Q: What does DFT (PBEsol) give for inverse Heusler Fe₂CoSi (F4̄3m, No. 216)?
A: The V/N is 10.6 A^3/atom.

Task: estimate the hybrid DFT (HSE06) result for CdZnSeTe (I2₁2₁2₁, No. 24) (at 8 GPa).
Answer: calculated band gap 1.88 eV

Q: What does DFT (r2SCAN) give for Cd₂HgSeTe₂ (Imm2, No. 44)?
A: The V/N is 33.2 A^3/atom.

Task: estimate the hybrid DFT (HSE06) result for Na₂HfTeO₆ (R3̄, No. 148).
Answer: a-axis length 5.502 Å, c 13.58 Å, density ρ 6.269 g/cm^3 and mean NN distance 2.017 Å

Task: estimate the DFT (LDA) result for LaAg₂GeSi (I4mm, No. 107) (+2.4% biaxial strain in the (001) plane, other dimensions held).
Answer: DOS near EF (about ±0.2 eV) 0.291 states/eV per atom

Task: estimate the MACE-MPA-0 (machine-learned potential) result for fluorite-type NiSi₂ (+2.4% biaxial strain in the (111) plane).
Answer: minimum optical phonon frequency ω_min at the Γ point (imaginary modes negative) 238.7 1/cm

Q: What does vdW-DF3-opt1 give for B19 TiPt (Pmma, No. 51) (+4.5% uniaxial strain along [001])?
A: The V/N is 15.6 A^3/atom.
Experiment gives unstrained TiPt (Pm-3m) a volume of 16.26 Å³/atom (diffraction).

Task: estimate the HSEsol result for PdCo₈ (I4/mmm, No. 139) (+1% biaxial strain in the (001) plane) (remark: doubtful: the cells may be in different spin or electronic states, so their differences needn't come from the stated change).
Answer: magnetic moment per atom 1.76 μ_B/atom

Q: What does DFT (PBEsol) give for Cd2GeSiP4 (I-4)?
A: The conduction-band effective mass is 0.24 m0.

Q: What does DFT (LDA) give for RbK₄AuP₂ (R3̄m, No. 166)?
A: The V/N is 28.0 A^3/atom.

Task: estimate the DFT (LDA) result for MgSO₄ (I4₁/amd, No. 141).
Answer: V/N 9.8 A^3/atom
Experimentally, MgSO4 (Pnma) has a volume of 11.30 Å³/atom (4 K, diffraction).

Task: estimate the PET-OMAD-S (machine-learned potential) result for HfCu₂Zn (Fm3̄m, No. 225).
Answer: V/N 14.1 A^3/atom